Computed values

ordered Cd$_{0.5}$Zn$_{0.25}$Hg$_{0.25}$Te (Pm); Stillinger-Weber (force field); volume: 32.4 Å3/atom
Zn3In2O6 (R3m); r2SCAN0; volume: 12.5 Å3/atom
Al$_4$AsBi$_3$ (Pmm2); DFT-HSE06; volume: 29.5 Å3/atom
Zr4CN3 (Pmmm); PET-OMat-S (machine-learned potential); volume: 12.4 Å3/atom
Sc$_2$NiSb (Amm2); OFR2; volume: 19.7 Å3/atom
face-centered cubic Al, -3.6% uniaxial strain parallel to [111]; DFT-HSE06; volume: 16.1 Å3/atom; vs expt.: unstrained Al (Fm-3m): volume = 16.41 Å³/atom (diffraction)
Li$_4$BaSb$_2$ (R-3m); DFT-r2SCAN; volume: 24.8 Å3/atom
Al$_2$NP (P3m1); DFT-HSE06; volume: 14.9 Å3/atom
PdNb$_2$S$_4$TeSe (Cm); HSE06+D3(BJ); volume: 19.4 Å3/atom
Ti5MoCN5 (P3m1); SevenNet-0 (machine-learned potential); volume: 9.8 Å3/atom
BaTiNb2O8 (P-3m1), +1.5% uniaxial strain along [11-20]; DFT-PBEsol; volume: 16.8 Å3/atom
ordered Mg$_{0.5}$Cd$_{0.25}$Zn$_{0.25}$O (R-3m); DFT (LDA); volume: 10.0 Å3/atom
AgF (P63/mmc); DFT-HSE06 (remark: doubtful: it relaxed to a cell whose proportions differ from the given one's by over 8%); volume: 15.2 Å3/atom; vs expt.: AgF (Fm-3m): volume = 14.89 Å³/atom (diffraction)
Ti$_2$Pd (P4/nmm); PET-OMAD-S (machine-learned potential); volume: 15.8 Å3/atom; vs expt.: Ti2Pd (I4/mmm): volume = 16.00 Å³/atom (diffraction)
MgScNO (P4/mmm), -1.2% uniaxial strain parallel to [001]; WC; volume: 10.5 Å3/atom
TiMo$_3$Se$_2$Te$_6$ (P3m1), -2% uniaxial strain parallel to [1-100]; rVV10; volume: 25.4 Å3/atom